DFT results

r2SCAN run on AgSbF6 (space group Ia-3) (remark: has imaginary modes) finished: ion-clamped dielectric constant = 2.42, index of refraction (n) = 1.56, birefringence = 0.000, sub-gap reflectivity R = 0.047, αe = 8.82 Å³ per formula unit, highest polar LO phonon frequency = 674 cm^-1
HSE06 run on neodymium tantalum oxide (NdTa₃O₉) (space group P2₁/m, #11) finished: ion-clamped dielectric constant = 4.52, index of refraction (n) = 2.13, birefringence = 0.117, sub-gap reflectivity R = 0.130, αe = 21.6 Å³ per formula unit
HSE06 run on BaMo2O2(P2O7)2 (space group P21/c) finished: ion-clamped dielectric constant = 3.07, index of refraction (n) = 1.75, birefringence = 0.041, sub-gap reflectivity R = 0.075, αe = 29.8 Å³ per formula unit
HSE06 run on Ag₂AsPSe₄ (space group P1, #1) finished: ion-clamped dielectric constant = 7.41, index of refraction (n) = 2.72, birefringence = 0.389, sub-gap reflectivity R = 0.214, αe = 33.3 Å³ per formula unit
r2SCAN run on BaGaH5 (space group P21) finished: ion-clamped dielectric constant = 3.71, lattice contribution to the permittivity ε_latt = 5.08, index of refraction (n) = 1.93, birefringence = 0.013, sub-gap reflectivity R = 0.100, αe = 11.1 Å³ per formula unit
HSE06 run on lanthanum copper aluminum sulfide (La₂CuAlS₅) (space group Cmc2₁, #36) finished: ion-clamped dielectric constant = 6.72, index of refraction (n) = 2.59, birefringence = 0.027, sub-gap reflectivity R = 0.196, αe = 29.9 Å³ per formula unit
HSE06 run on RbCO₂N₅ (space group Cc, #9) finished: ion-clamped dielectric constant = 2.37, index of refraction (n) = 1.54, birefringence = 0.108, sub-gap reflectivity R = 0.045, αe = 10.2 Å³ per formula unit
r2SCAN+U and HSE06 run on CsFe(HPO₄)F₂ (space group C222₁, #20) finished: ion-clamped dielectric constant = 2.60, lattice contribution to the permittivity ε_latt = 6.68, index of refraction (n) = 1.61, birefringence = 0.046, sub-gap reflectivity R = 0.055, αe = 11.9 Å³ per formula unit
r2SCAN and r2SCAN+rVV10 run on calcium silver tin sulfide (CaAg₂SnS₄) (space group I4̄2m, #121) finished: ion-clamped dielectric constant = 5.69, lattice contribution to the permittivity ε_latt = 2.86, index of refraction (n) = 2.39, birefringence = 0.009, sub-gap reflectivity R = 0.168, αe = 29.3 Å³ per formula unit
HSE06 run on GeTa(PO4)3 (space group R3c) finished: ion-clamped dielectric constant = 2.82, index of refraction (n) = 1.68, birefringence = 0.029, sub-gap reflectivity R = 0.064, αe = 20.3 Å³ per formula unit
HSE06 run on lanthanum sulfide (La₁₀S₁₉) (space group P4₂/n, #86) finished: ion-clamped dielectric constant = 6.85, index of refraction (n) = 2.62, birefringence = 0.093, sub-gap reflectivity R = 0.200, αe = 109 Å³ per formula unit
HSE06 run on VO₂ (vanadium dioxide) (space group C2/c, #15) finished: ion-clamped dielectric constant = 5.55, index of refraction (n) = 2.36, birefringence = 0.090, sub-gap reflectivity R = 0.163, αe = 4.88 Å³ per formula unit; vs expt.: VO2 (P21/c): electronic permittivity = 9.7, refractive index = 2.51 (at 630 nm)
r2SCAN run on lanthanum iridium fluoride (LaIrF₆) (space group Fm3̄m, #225) (remark: has imaginary modes) finished: ion-clamped dielectric constant = 2.35, lattice contribution to the permittivity ε_latt = 2.52, index of refraction (n) = 1.53, birefringence = 0.000, sub-gap reflectivity R = 0.044, αe = 12.0 Å³ per formula unit
HSE06 run on In₃(PO₄)₂ (space group I4̄3d, #220) finished: ion-clamped dielectric constant = 3.58, index of refraction (n) = 1.89, birefringence = 0.000, sub-gap reflectivity R = 0.095, αe = 19.2 Å³ per formula unit
r2SCAN run on silver bismuth sulfide (Ag₃BiS₃) (space group R3c, #161) finished: ion-clamped dielectric constant = 8.51, lattice contribution to the permittivity ε_latt = 6.78, index of refraction (n) = 2.92, birefringence = 0.104, sub-gap reflectivity R = 0.240, αe = 27.2 Å³ per formula unit
HSE06 run on MnC₆O₂N₆H₈ (space group C2/m, #12) finished: ion-clamped dielectric constant = 2.53, index of refraction (n) = 1.59, birefringence = 0.320, sub-gap reflectivity R = 0.052, αe = 20.3 Å³ per formula unit
HSE06 run on C6H6Li2O6 (space group C2/m) finished: ion-clamped dielectric constant = 3.01, index of refraction (n) = 1.74, birefringence = 0.147, sub-gap reflectivity R = 0.072, αe = 16.7 Å³ per formula unit
r2SCAN run on Ca₂AlTiSi₂O₉F (space group P1, #1) finished: ion-clamped dielectric constant = 3.25, lattice contribution to the permittivity ε_latt = 8.63, index of refraction (n) = 1.80, birefringence = 0.092, sub-gap reflectivity R = 0.082, αe = 18.3 Å³ per formula unit
PBEsol+U run on double perovskite Ba2NiMoO6 (space group Fm-3m) finished: ion-clamped dielectric constant = 5.51, lattice contribution to the permittivity ε_latt = 17.1, index of refraction (n) = 2.35, birefringence = 0.000, sub-gap reflectivity R = 0.162, αe = 18.5 Å³ per formula unit
HSE06 run on Ca₂SnO₂Se₂ (space group C2/m, #12) finished: ion-clamped dielectric constant = 5.34, index of refraction (n) = 2.31, birefringence = 0.354, sub-gap reflectivity R = 0.157, αe = 19.4 Å³ per formula unit
HSE06 run on NiScON (space group P4/mmm, #123) finished: ion-clamped dielectric constant = 6.71, index of refraction (n) = 2.59, birefringence = 0.114, sub-gap reflectivity R = 0.196, αe = 6.39 Å³ per formula unit
r2SCAN run on DyCuS2 (space group Pnma) finished: ion-clamped dielectric constant = 7.21, lattice contribution to the permittivity ε_latt = 7.55, index of refraction (n) = 2.69, birefringence = 0.180, sub-gap reflectivity R = 0.209, αe = 13.3 Å³ per formula unit
r2SCAN run on In5GaF8 (space group I-4) (remark: has imaginary modes) finished: ion-clamped dielectric constant = 4.32, index of refraction (n) = 2.08, birefringence = 0.010, sub-gap reflectivity R = 0.123, αe = 35.0 Å³ per formula unit, highest polar LO phonon frequency = 623 cm^-1
HSE06 run on SrSn(SO₄)₂ (space group P3̄, #147) finished: ion-clamped dielectric constant = 2.81, index of refraction (n) = 1.68, birefringence = 0.031, sub-gap reflectivity R = 0.064, αe = 16.7 Å³ per formula unit
HSE06 run on NaAuF₄ (sodium tetrafluoroaurate) (space group I4/mcm, #140) finished: ion-clamped dielectric constant = 2.38, index of refraction (n) = 1.54, birefringence = 0.044, sub-gap reflectivity R = 0.046, αe = 6.19 Å³ per formula unit
r2SCAN run on forsterite (magnesium orthosilicate) finished: ion-clamped dielectric constant = 2.72, lattice contribution to the permittivity ε_latt = 4.16, index of refraction (n) = 1.65, birefringence = 0.032, sub-gap reflectivity R = 0.060, αe = 6.30 Å³ per formula unit; vs expt.: refractive index = 1.66 (forsterite, at 589 nm), size of the birefringence = 0.035 (forsterite, at 589 nm, gamma minus alpha)
r2SCAN and HSE06 run on K4IrO4 (space group C2/m) finished: ion-clamped dielectric constant = 3.10, lattice contribution to the permittivity ε_latt = 4.11, index of refraction (n) = 1.76, birefringence = 0.264, sub-gap reflectivity R = 0.076, αe = 16.7 Å³ per formula unit
r2SCAN and HSE06 run on gadolinium copper sulfide (GdCuS₂) (space group P2₁/c, #14) finished: ion-clamped dielectric constant = 7.57, lattice contribution to the permittivity ε_latt = 9.89, index of refraction (n) = 2.75, birefringence = 0.091, sub-gap reflectivity R = 0.218, αe = 12.4 Å³ per formula unit
HSE06 run on beta-tellurium dioxide finished: ion-clamped dielectric constant = 4.57, index of refraction (n) = 2.14, birefringence = 0.287, sub-gap reflectivity R = 0.132, αe = 5.93 Å³ per formula unit; vs expt.: refractive index = 2.18 (tellurite, orthorhombic, at 671 nm), size of the birefringence = 0.35 (tellurite, single crystal, at 671 nm); TeO2 (alpha, tetragonal paratellurite, P41212): electronic permittivity = 5.38 (single crystal, along c, 300 K, FT-IR reflectance)
r2SCAN run on ZrSnSi₂O₇ (space group C2, #5) finished: ion-clamped dielectric constant = 3.91, index of refraction (n) = 1.98, birefringence = 0.139, sub-gap reflectivity R = 0.108, αe = 16.5 Å³ per formula unit, highest polar LO phonon frequency = 1083 cm^-1
r2SCAN and r2SCAN+rVV10 run on K8SnSb4 (space group Fd-3m) finished: ion-clamped dielectric constant = 6.12, lattice contribution to the permittivity ε_latt = 2.71, index of refraction (n) = 2.47, birefringence = 0.000, sub-gap reflectivity R = 0.180, αe = 80.3 Å³ per formula unit
HSE06 run on magnesium manganese oxide (Mg₂MnO₄) (space group Cmmm, #65) finished: ion-clamped dielectric constant = 3.97, index of refraction (n) = 1.99, birefringence = 0.517, sub-gap reflectivity R = 0.110, αe = 8.55 Å³ per formula unit